Simulation summary

compound	space group	system	functional	result	measured
Sb2Te3 (diantimony tritelluride)	R-3m, no. 166	+3% biaxial strain in the (0001) plane	PBE+D3(BJ)	lattice constant a 4.402 Å; lattice constant c 28.86 Å; density 6.440 g/cm³; mean distance to the nearest neighbour 3.064 Å; shortest distance from Sb to its first shell of neighbours 3.036 Å; longest distance from Sb to its first shell of neighbours 3.177 Å	unstrained Sb2Te3 (R-3m): a = 4.25 Å, density = 6.57 g/cm³
NbAs2	C2/m	-	DFT-LDA	lattice constant a 9.292 Å; lattice constant b 3.347 Å; lattice constant c 7.731 Å; density 7.697 g/cm³; mean distance to the nearest neighbour 2.584 Å; β of the conventional cell 119.4 °	a = 9.356, c = 7.797 Å (monoclinic C12/m1, powder XRD, on the paper's own axes), density = 7.41 g/cm³ (monoclinic)
Mn3Fe3Ga2	C2/m, no. 12	-	GGA-PBEsol	lattice constant a 7.862 Å; lattice constant b 3.629 Å; lattice constant c 7.381 Å; density 8.445 g/cm³; mean distance to the nearest neighbour 2.501 Å; β of the conventional cell 118.2 °	-
half-Heusler ScPdSb	-	-	GGA-PBEsol	lattice constant a 6.292 Å; density 7.283 g/cm³; mean distance to the nearest neighbour 2.725 Å; shortest distance from Sc to its first shell of neighbours 2.725 Å; longest distance from Sc to its first shell of neighbours 2.725 Å	-
TlInS3	R3m, no. 160	+1% biaxial strain in the (0001) plane	PBE+D3(BJ)	lattice constant a 3.917 Å; lattice constant c 25.57 Å; density 6.089 g/cm³; mean distance to the nearest neighbour 2.628 Å; shortest distance from Tl to its first shell of neighbours 2.599 Å; longest distance from Tl to its first shell of neighbours 2.938 Å	-
MgCd3Se4	Amm2	-3% uniaxial strain along [100]	GGA-PBE	lattice constant a 4.225 Å; lattice constant b 8.697 Å; lattice constant c 12.54 Å; density 4.884 g/cm³; mean distance to the nearest neighbour 2.636 Å; shortest distance from Cd to its first shell of neighbours 2.662 Å	-
HfVS4	-	atomically thin sheet, +1.6% uniaxial strain in its plane, at right angles to a shortest lattice vector	GGA-PBE	lattice constant a 3.446 Å; lattice constant b 6.097 Å; mean distance to the nearest neighbour 2.434 Å; height between the outermost atoms 2.933 Å; shortest distance from Hf to its first shell of neighbours 2.519 Å; longest distance from Hf to its first shell of neighbours 2.545 Å	-
hexagonal YPdAl	P-62m, no. 189	-2% biaxial strain in the (11-20) plane	GGA-PBE	lattice constant a 7.108 Å; lattice constant c 3.979 Å; density 6.228 g/cm³; mean distance to the nearest neighbour 2.752 Å; shortest distance from Y to its first shell of neighbours 2.906 Å; longest distance from Y to its first shell of neighbours 3.294 Å	unstrained YPdAl (P-62m): a = 7.22, c = 3.943 Å (300 K, X-ray powder diffraction)
ScAlN2	Cm	-3% uniaxial strain along [001]	r²SCAN	lattice constant a 5.906 Å; lattice constant b 10.18 Å; lattice constant c 4.780 Å; density 3.465 g/cm³; mean distance to the nearest neighbour 1.935 Å; shortest distance from Sc to its first shell of neighbours 2.056 Å	-
HgInGaTe4	I-4	-	GGA-PBE	lattice constant a 6.415 Å; lattice constant c 12.21 Å; density 5.921 g/cm³; mean distance to the nearest neighbour 2.730 Å; shortest distance from Ga to its first shell of neighbours 2.676 Å; longest distance from Ga to its first shell of neighbours 2.676 Å	-
CuSn2ZnO4	P4mm, no. 99	at 2 GPa	r²SCAN+rVV10	lattice constant a 3.785 Å; lattice constant c 7.571 Å; density 6.590 g/cm³; mean distance to the nearest neighbour 2.024 Å; shortest distance from O to its first shell of neighbours 1.923 Å; longest distance from O to its first shell of neighbours 2.174 Å	-
Sc2YAl3O9	Cmmm, no. 65	at 4 GPa	GGA-PBE	lattice constant a 5.168 Å; lattice constant b 15.57 Å; lattice constant c 3.654 Å; density 4.559 g/cm³; mean distance to the nearest neighbour 1.923 Å; shortest distance from Al to its first shell of neighbours 1.806 Å	-